Crystal & Symmetry & System & Method & Remark & Result & measured \\
\hline
YbAsO4 & I41/amd & +3% uniaxial strain along [001] & MACE-MPA-0 (machine-learned potential) & - & volume 14 Å^3/atom & unstrained YbAsO4 (I41/amd): volume = 12.64 Å³/atom (293 K, diffraction) \\
In3Ga3NP4As & #1 & - & DFT (PBEsol) & - & volume 21 Å^3/atom & - \\
C3H20N4O10 & #42 & - & DD-RSH-CAM & - & theoretical minimum direct band gap 9.856 eV & - \\
TiMoN2 & #194 & applied [1-100]–[0001] shear of +2.25% & vdW-DF-cx & - & DOS within ~0.2 eV of E_F 0.434 states/eV per atom & - \\
CsRbIrCl4Br2 & #119 & ε_biax = +2.4% in the (001) plane & GAM & - & volume 32 Å^3/atom & - \\
Cs2H2SSe & #2 & - & r2SCAN meta-GGA & - & strong-absorption onset (α = 10 μm⁻¹) 4.184 eV; optical reflectivity at a wavelength of 589 nm 8.106 %; refractive index at a wavelength of 589 nm 1.796; extinction coefficient κ (λ = 589 nm) 0.000; refractive index at a wavelength of 193 nm 1.831; extinction coefficient κ (λ = 193 nm) 0.537 & - \\
SnGaSiN3 & #9 & - & SCAN+rVV10 & - & theoretical band-gap energy 2.2 eV & - \\
Ga6P3AsSb2 & #156 & - & PET-MAD-S 1.6 (machine-learned potential) & - & formation enthalpy -0.4 eV atom⁻¹ & - \\
AlGaN2 & #156 & P3m1 configuration, 38% heteroatomic pairs & r2SCAN meta-GGA & - & formation enthalpy -1.2 eV atom⁻¹ & - \\
wurtz-stannite Cu2CdSiS4 & - & ε_biax = +0.75% in the (010) plane & PBEsol0 & - & theoretical band-gap energy 2.9 eV & unstrained Cu2CdSiS4 (Pmn21): band gap = 2.52 eV (powder, UV/Vis/NIR diffuse reflectance) \\
Ruddlesden-Popper Sr2TiO4 & I4/mmm & +1% biaxial strain in the (001) plane & DFT (PBEsol) & - & cell length a 3.915 angstrom; lattice constant c 12.44 angstrom; crystallographic density D_x 5.002 g/cc; ⟨d_NN⟩ 2.102 angstrom; shortest bond length from Ti to its first coordination sphere 1.957 angstrom; maximum distance from Ti to its first-shell neighbors 1.972 angstrom & unstrained Sr2TiO4 (I4/mmm): density = 4.7 g/cm³; unstrained Sr2TiO4 (K2NiF4 type, I4/mmm): a = 3.88, c = 12.6 Å (X-ray diffraction) \\
FeCdGa5 & #40 & - & r2SCAN meta-GGA & - & crystallographic density D_x 7.648 g/cc; ⟨d_NN⟩ 2.524 angstrom; cell length a 8.706 angstrom; unit-cell parameter b 6.718 angstrom; lattice constant c 7.674 angstrom; average of the 11 shortest interatomic distances from the Ga site 2.820 angstrom & - \\
LuScB2O6 & #148 & - & HSE06+BSE & doubtful & binding energy E_b of the lowest-energy direct exciton 1.171 eV; excitation energy of the lowest-lying bright excitonic state 5.418 eV; n(589 nm) with excitonic effects 1.866 & - \\
Ag3CuBr8 & #166 & P = 1 GPa & AM05 & - & DOS within ~0.4 eV of E_F 0.899 states/eV per atom & - \\
BaTa3O8 & C2/m & - & r2SCAN meta-GGA & - & mean radius of the first coordination shell around the tantalum site 1.926 angstrom & - \\
TaSi3C4 & #38 & P = 12 GPa & DFT-LDA & - & DOS within ~0.2 eV of E_F 0.256 states/eV per atom & - \\
Sr2NiTeO6 & #71 & spin spiral with a rotation angle of 120° & HSE06 hybrid DFT & - & maximum local spin moment 1.717 Bohr magnetons; ΔE with respect to the FM-start solution -35.19 meV per Ni atom & - \\
Co7Cu & #44 & - & DFT (PBEsol) & doubtful: the average over energy may be far from the value at the Fermi level itself, and can even change the other way & DOS within ~0.2 eV of E_F 0.923 states/eV per atom & - \\
CaAg2SnSSe3 & #1 & - & DFT (PBEsol) & - & crystallographic density D_x 5.379 g/cc; ⟨d_NN⟩ 2.523 angstrom; cell length a 6.240 angstrom; unit-cell parameter b 6.332 angstrom; lattice constant c 6.335 angstrom; average of the 4 shortest interatomic distances from the Sn site 2.517 angstrom & - \\
CrIrTe & Cmcm & at 4 GPa & HSE06+D3(BJ) & - & bulk modulus B 120 GPa & - \\
Mg4Te2I3Br & #8 & - & r²SCAN+D3(BJ) & doubtful & electron effective mass m* 0.36 m_e & - \\
Mg2NaAlSe4 & #121 & - & DFT (PBEsol) & - & formation enthalpy -1.1 eV atom⁻¹ & - \\
PdSn3 & #59 & - & r2SCAN meta-GGA & - & formation enthalpy -0.1 eV atom⁻¹ & - \\
Zr2InGe & #123 & - & DFT (PBEsol) & - & optical reflectivity at a wavelength of 589 nm 61.38 %; refractive index at a wavelength of 589 nm 2.830; extinction coefficient κ (λ = 589 nm) 3.827; refractive index at a wavelength of 193 nm 1.140; extinction coefficient κ (λ = 193 nm) 2.705 & - \\